Calculated properties

Calculations on Hg$_2$SnSe$_4$ (I$\bar{4}$) with HSEsol yield a computed smallest direct gap of 0.847 eV.
Calculations on VSSe (P3m1) (+2% (0001) biaxial strain) with PBE+D3(BJ) yield a density of states within about 0.4 eV of the Fermi level of 0.476 states/eV per atom, a spin polarisation near the Fermi level of -19.56 %, a largest spin moment on one atom of 0.844 μB, an energy relative to the unstrained cell of 7.840 meV/atom and a mean in-plane stress, positive in tension of 3.629 GPa.
With GGA-PBE, we obtain for Ba$_2$LaTaO$_6$ (C2/m) a volume of 16.4 Å³ per atom.
With DFT-LDA, we obtain for a two-dimensional (2D) nanosheet of NbMoS$_4$ a work function of 6.21 eV.
With GGA-PBEsol, we obtain for Ba$_2$PbSnO$_6$ (P4/mmm) (+1.5% strain along [100], no Poisson relaxation) (remark: doubtful) a density of states within about 0.2 eV of the Fermi level of 0.060 states/eV per atom.
With GGA-PBEsol, we obtain for Zn3SeTe2 (P3m1) a volume of 26.1 Å³ per atom.
Calculations on rock-salt ScSb with GGA-PBE (remark: without LO-TO splitting) yield a top optical phonon of 208 cm⁻¹.
Calculations on LaGaO$_3$ (Imma) (uniaxial strain ∥ [001]: -0.75%) with PBE+D3 yield a volume of 12.1 Å³ per atom. In the lab, unstrained LaGaO3 (Pnma) shows a volume of 11.74 Å³/atom (diffraction).
Calculations on InAl2F9 (P4/mmm) with PET-MAD-S 1.6+D3(BJ) (machine-learned potential) (remark: without LO-TO splitting) yield a top optical phonon of 870 cm⁻¹.
Calculations on WPO5 (Pnma) (+0.5% biaxial strain in the (001) plane) with PET-OMAD-S (machine-learned potential) yield an energy relative to the unstrained cell of 0.463 meV/atom and a mean in-plane stress, positive in tension of 1.032 GPa.
With PET-OMat-S (machine-learned potential), we obtain for HfNb$_4$C$_2$N$_3$ (R3m) an energy of formation of -0.94 eV per atom.
Calculations on α-Si$_3$N$_4$ (-2.4% biaxial strain parallel to (10$\bar{1}$0), zero out-of-plane strain) with GGA-PBE yield a mean in-plane stress, positive in tension of -14.01 GPa.
Calculations on AlB$_4$N$_3$P$_2$ (Cm) with GFN1-xTB (tight binding) yield a computed band gap of 0.92 eV.
With r²SCAN, we obtain for TaCu (P63/mmc) (remark: doubtful: it includes the strain energy of another functional's geometry) an energy of formation of 0.60 eV per atom.
Calculations on CdTe (P6$_3$mc) with Stillinger-Weber (force field) yield a volume of 34.0 Å³ per atom. Measurements on CdTe (F-43m) find a volume of 34.01 Å³/atom (diffraction).
Calculations on orthorhombic perovskite CaTiO$_3$ (+2% biaxial strain parallel to (001), zero out-of-plane strain) with SevenNet-l3i5 (machine-learned potential) yield an energy relative to the unstrained cell of 10.92 meV/atom and a mean in-plane stress, positive in tension of 7.339 GPa.